Computed values

Calculations on HfZr₂S₃Te₃ (space group No. 8) (-2.4% biaxial strain in the (001) plane) with rev-vdW-DF2 yield a calculated band gap of 0.0 eV.

Calculations on Mg5Au3 (space group Cmmm) with HSE yield a calculated band gap of 0.0 eV.

With GW (G0W0 from PBEsol), we obtain for BaCaAg₂Te₂F₂ (space group No. 99) a calculated band gap of 2.2 eV.

Calculations on rock-salt ScSb (space group Fm-3m) with HISS yield a calculated band gap of 0.0 eV.

With GGA-PBEsol, we obtain for magnesium thallium selenide (MgTl₂Se₄) (space group No. 111) a calculated band gap of 0.2 eV.

With GW (G0W0 from HSE06), we obtain for Al₃SbO₇ (space group No. 160) a calculated band gap of 5.0 eV.

With r²SCAN-L, we obtain for Ti₂MoGe₂Si₄ (space group No. 21) (+1.5% biaxial strain in the (100) plane) a calculated band gap of 0.0 eV.

With HSE, we obtain for YGaI₂Cl₂ (space group No. 2) (+2% biaxial strain in the (001) plane) a calculated band gap of 2.6 eV.

With rev-vdW-DF2, we obtain for Ti₃S₅Se (space group No. 156) (on the lattice of Mo3S5Se) a calculated band gap of 0.0 eV.

Calculations on Cs₂Cd₂PBi (space group No. 99) (on the lattice of Cs2Cd2AsBi) with HSE (remark: doubtful) yield a calculated band gap of 0.4 eV.

With HSE, we obtain for the Cu-Pt-Ni compound Cu₅PtNi₂ (space group No. 139) a calculated band gap of 0.0 eV.

With HSE06+D3(BJ), we obtain for HgSbAs (space group No. 160) a calculated band gap of 0.0 eV.

When ZrAl3 (tetragonal, I4/mmm) is measured, the band gap is 0 eV (a metal, no gap). With r²SCAN, we obtain for L12 zirconium trialuminide (space group No. 221) a calculated band gap of 0.0 eV.

With HSEsol, we obtain for SiS2 (space group I4/mcm) (on the lattice of SiSe2) a calculated band gap of 4.2 eV.

With WC, we obtain for KNbO3 (space group P4mm) (+3.6% shear strain between [110] and [001]) a calculated band gap of 2.0 eV.

Calculations on CaCdOS (space group No. 186) (+1.5% uniaxial strain along [0001], other dimensions held) with GGA-PBEsol yield a calculated band gap of 1.6 eV.

With HSE, we obtain for the Ta-V-Ti compound Ta₄VTi₅ (space group No. 123) (on the lattice of Ta4VMn5) a calculated band gap of 0.0 eV.

Experiment gives Cu2InGaTe4 (alloy, I-42d) a band gap of 1.27 eV (film, optical absorption). Calculations on copper indium gallium telluride (Cu₂InGaTe₄) (space group No. 25) with HSE yield a calculated band gap of 0.8 eV.

With HSE06+D3(BJ), we obtain for C₆H₉N₅Pd (space group No. 2) (at 2 GPa) a calculated band gap of 4.5 eV.

With HSE, we obtain for the Cr-Ni-Ag compound Cr₂NiAg (space group No. 123) a calculated band gap of 0.0 eV.

Calculations on GaAl₇P₂As₆ (space group No. 6) with DD-r²SCANH yield a calculated band gap of 2.3 eV.

Calculations on PdS₂O₅ (space group No. 15) (+2.4% biaxial strain in the (010) plane) with r²SCAN+rVV10 yield a calculated band gap of 1.0 eV.

Measurements on unstrained SnS (Pnma) find a band gap of 1.1 eV. Calculations on tin monosulfide (space group No. 11) (+3% biaxial strain in the (010) plane, other dimensions held) with HSE yield a calculated band gap of 1.0 eV.

Calculations on CsPbSiO₃F (space group No. 187) with M05-2X yield a calculated band gap of 7.4 eV.